post-perovskite CaSnO$_3$, for T = 600 K by DFT (r2SCAN) → phonon frequency below which 50% of the heat is carried 105 1/cm, phonon frequency below which 90% of the heat is carried 299 1/cm
ThNCl (P4/nmm) by DFT (r2SCAN) → Th root mean square displacement (1D RMSD) at 298 K 0.066 Å, N root mean square displacement (1D RMSD) at 298 K 0.076 Å, Cl root mean square displacement (1D RMSD) at 298 K 0.112 Å
NaCuSe (P4/nmm) by r2SCAN + spin-orbit coupling (remark: The undoped crystal's own electrons and holes change the coefficient by 10 μV/K or more up to 10¹⁸ per cm³ at 600 K and up to 10¹⁹ at 900 K, and the second set's often at heavier doping and lower temperature too. Those values, of which some even have their sign reversed, hang on the gap, and on giving electrons and holes the same relaxation time. r2SCAN usually makes a gap too narrow. HSE06 gives these bands a gap of 1.16 eV) → intrinsic Seebeck coefficient at 300 K with DOS scattering -874 μV K⁻¹, intrinsic Seebeck coefficient at 600 K with DOS scattering -423 μV K⁻¹, intrinsic Seebeck coefficient at 900 K with DOS scattering -270 μV K⁻¹
orthorhombic La$_2$Rh$_3$Si$_5$ (#72) by DFT (r2SCAN) → ω$_p$ 2.6 eV, rms Fermi velocity 0.31 ×10⁶ m/s, N_↑(E$_F$) + N_↓(E$_F$) 0.45 per eV per atom, electron–phonon coupling constant λ 0.65, transport e-ph coupling strength (λ$_{tr}$) 0.70, energy below which phonons contribute 50% of the transport coupling constant λ$_{tr}$ 15 meV
Dy2Ti2O7 (Fd-3m) by DFT (r2SCAN) → highest phonon frequency ω$_{max}$ 814 1/cm, arithmetic mean of the phonon frequencies 340 1/cm, Debye temperature from the mean phonon frequency 652 K, largest frequency gap in the phonon band structure 90 1/cm, energy of zero-point lattice vibrations 63.2 meV per atom, specific heat capacity at constant volume c$_V$ (T = 298 K) 0.401 kJ/(kg K)
alpha-ZnP2O6 (C2/c) by DFT (r2SCAN) → highest phonon frequency ω$_{max}$ 1355 1/cm, maximum ω$_{LO}$(Γ) 1339 1/cm, arithmetic mean of the phonon frequencies 520 1/cm, Debye temperature from the mean phonon frequency 998 K, largest frequency gap in the phonon band structure 103 1/cm, energy of zero-point lattice vibrations 96.7 meV per atom
cubic ordered CdTe$_{0.875}$Se$_{0.125}$ (#216) by r2SCAN+rVV10 → mean coefficient of linear thermal expansion at 100 K 2.2 ppm/°C, mean coefficient of linear thermal expansion at 200 K 4.2 ppm/°C, mean coefficient of linear thermal expansion at 300 K 4.6 ppm/°C, mean coefficient of linear thermal expansion at 400 K 4.8 ppm/°C, mean coefficient of linear thermal expansion at 500 K 4.8 ppm/°C, mean coefficient of linear thermal expansion at 700 K 4.9 ppm/°C
Na2S (Pnma), electrons by HSE06 + spin-orbit coupling → S (900 K, doping 1e+18 cm⁻³) -472 μV K⁻¹, S (900 K, doping 1e+19 cm⁻³) -277 μV K⁻¹, S (900 K, doping 1e+20 cm⁻³) -110 μV K⁻¹
LiPr2IrO6 (P21/c) by DFT (r2SCAN) → ΔH$_f$ -2.5 eV atom⁻¹
tetragonal SrMoO$_3$ (#123) by r2SCAN+U → rate of change of the top mode's frequency with pressure 8.3 cm-1/GPa, mode Grüneisen parameter γ of the highest optical phonon 2.28, minimum mode Grüneisen parameter γ$_{min}$ (ω ≥ 50 cm-1) 0.63, bulk modulus (K) 181 GPa
monoclinic BaAgNiF$_6$ (#5) by r2SCAN+U and HSE06 → frequency of the strongest IR mode 358 1/cm, infrared intensity I$_{IR}$ of the strongest IR-active phonon 379 km/mol, total IR intensity 1858 km/mol, max. polar LO freq. 488 1/cm
CsCl-type BaS by r2SCAN+rVV10 → ΔH$_f$ -2.3 eV atom⁻¹; vs experimental value: BaS (Fm-3m): formation enthalpy = -459 kJ/mol (298 K, thermochemical tables)
orthorhombic BaV$_2$O$_6$ (#21), electrons by HSE06 + spin-orbit coupling → peak thermoelectric power factor per relaxation time at 300 K 10 ×10¹⁰ W/(m K² s), peak thermoelectric power factor per relaxation time at 600 K 17 ×10¹⁰ W/(m K² s), peak thermoelectric power factor per relaxation time at 900 K 18 ×10¹⁰ W/(m K² s)
AlSiTe (R-3m) by HSE06 + spin-orbit coupling → conductivity-to-relaxation-time ratio (undoped, a direction, 900 K) 0.0010 ×10¹⁸ per Ω m s, undoped electrical conductivity over relaxation time along the c axis at 900 K 0.0023 ×10¹⁸ per Ω m s
monoclinic La$_3$AgO$_6$ (#10), holes by r2SCAN + spin-orbit coupling (remark: The undoped crystal's own electrons and holes change the coefficient by 10 μV/K or more up to 10¹⁸ per cm³ at 900 K, and the second set's often at heavier doping and lower temperature too. Those values hang on the gap, and on giving electrons and holes the same relaxation time. r2SCAN usually makes a gap too narrow. HSE06 gives these bands a gap of 2.47 eV) → S (900 K, doping 1e+18 cm⁻³) 771 μV K⁻¹, S (900 K, doping 1e+19 cm⁻³) 615 μV K⁻¹, S (900 K, doping 1e+20 cm⁻³) 418 μV K⁻¹, S (900 K, doping 1e+21 cm⁻³) 226 μV K⁻¹
monoclinic Sc$_2$Se$_3$ (#11), for T = 300 K by r2SCAN+rVV10 → κ$_{lat}$ (a axis) 3.2 W m-1 K-1, κ$_L$,b 5.9 W m-1 K-1, κ$_L$ along c 2.9 W m-1 K-1
NiCoGaO4 (P4122) by r2SCAN+U → Ni root mean square displacement (1D RMSD) at 298 K 0.060 Å, Co root mean square displacement (1D RMSD) at 298 K 0.050 Å, Ga root mean square displacement (1D RMSD) at 298 K 0.058 Å, O root mean square displacement (1D RMSD) at 298 K 0.065 Å
CaNiCu2 (R-3m) by DFT (r2SCAN) → ω$_p$ 4.0 eV, rms Fermi velocity 0.48 ×10⁶ m/s, Allen–Dynes logarithmically averaged phonon energy 14 meV, Allen–Dynes root-mean-square phonon frequency ω$_2$ 17 meV, Eliashberg function moment 2∫ω α²F(ω) dω 58 meV², phonon energy at which the cumulative electron-phonon coupling λ(ω) reaches half its total 14 meV
K2CeCl6 (C2/m) by r2SCAN+rVV10 (remark: has imaginary modes) → softest phonon mode frequency (negative if unstable) -43 1/cm, highest phonon frequency ω$_{max}$ 316 1/cm, maximum ω$_{LO}$(Γ) 316 1/cm
monoclinic CaAl$_4$O$_7$ (#15) by hybrid DFT (HSE06) → optical dielectric constant 2.60, index of refraction 1.61, birefringence Δn 0.029, sub-bandgap reflectance 0.055, α$_{el}$ 12.3 Å³ per formula unit; vs experimental value: refractive index = 1.64 (single crystal, approximate, 0.4% Nd), size of the birefringence = 0.035 (monoclinic, single crystal, at 589 nm)
hexagonal La$_{10}$Si$_8$O$_3$ (#191) by DFT (r2SCAN) → bulk modulus (K) 83 GPa
hexagonal PbTe (#194) by HSE06 + spin-orbit coupling → intrinsic electrical conductivity divided by the relaxation time at 300 K 9.4 ×10¹⁸ per Ω m s, intrinsic electrical conductivity divided by the relaxation time at 600 K 14 ×10¹⁸ per Ω m s, intrinsic electrical conductivity divided by the relaxation time at 900 K 21 ×10¹⁸ per Ω m s
rhombohedral Ba$_3$Sc$_4$O$_9$ (#166), holes by r2SCAN + spin-orbit coupling → peak thermoelectric power factor per relaxation time at 300 K 6.9 ×10¹⁰ W/(m K² s), peak thermoelectric power factor per relaxation time at 600 K 20 ×10¹⁰ W/(m K² s), peak thermoelectric power factor per relaxation time at 900 K 30 ×10¹⁰ W/(m K² s)
orthorhombic AuAsSe (#29), for T = 600 K by r2SCAN+rVV10 → phonon frequency below which 50% of the heat is carried for a grain size of 100 nm 43 1/cm, phonon frequency below which 90% of the heat is carried for a grain size of 100 nm 87 1/cm